First-principles data

- LiMg2AlSe4 (I-4): optB88-vdW (remark: without LO-TO splitting) top optical phonon 384 cm-1
- Hf2 O8 Si1 Sn1 (C2/m, no. 12): r2SCAN (remark: doubtful: two programs disagree under PBEsol; without LO-TO splitting) top optical phonon 830 cm-1
- F6 Pt1 Rb2 (Fm-3m, no. 225): PBEsol (remark: without LO-TO splitting) top optical phonon 578 cm-1
- Mg1 Mo2 S4 (Fd-3m, no. 227): r2SCAN (remark: without LO-TO splitting) top optical phonon 434 cm-1
- Ga3AlN3Sb (Cm), +2.4% biaxial strain in the (001) plane: r2SCAN (remark: without LO-TO splitting) top optical phonon 601 cm-1
- CaCdAsH (P63mc): PBEsol+D3(BJ)-ATM (remark: without LO-TO splitting) top optical phonon 1372 cm-1
- Mg1 Se3 Te1 Zn3 (P3m1, no. 156), -1% biaxial strain in the (11-20) plane: r2SCAN (remark: without LO-TO splitting) top optical phonon 311 cm-1
- cubic SrFeO3: MACE-MPA-0 (machine-learned potential) (remark: without LO-TO splitting) top optical phonon 410 cm-1; vs experiment: highest zone-centre phonon = 559 cm⁻¹ (cubic perovskite, 300 K, far-infrared ellipsometry)
- Ge1 Zn1 Zr2 (P4/mmm, no. 123): PBEsol (remark: without LO-TO splitting) top optical phonon 227 cm-1
- Al2 Pt1 Y1 Zn1 (I4mm, no. 107): HSE06 (remark: without LO-TO splitting) top optical phonon 331 cm-1
- Pt1 Se2 (Fd-3m, no. 227): r2SCAN (remark: without LO-TO splitting) top optical phonon 225 cm-1
- Al2 Mo1 Ni3 (P4/mmm, no. 123): r2SCAN (remark: without LO-TO splitting) top optical phonon 335 cm-1
- Ag1 Ti3 (Pm-3n, no. 223), -2% biaxial strain in the (001) plane: PET-OMat-S (machine-learned potential) (remark: without LO-TO splitting) top optical phonon 301 cm-1
- Br2 I2 Sn1 (C2/c, no. 15): r2SCAN+D3(BJ) (remark: without LO-TO splitting) top optical phonon 263 cm-1
- Ga2 In3 P4 Sb1 (Cm, no. 8), +2.25% shear strain between [100] and [010]: r2SCAN (remark: without LO-TO splitting) top optical phonon 356 cm-1
- Al2 Se4 Zn1 (P-42m, no. 111): PBEsol (remark: without LO-TO splitting) top optical phonon 403 cm-1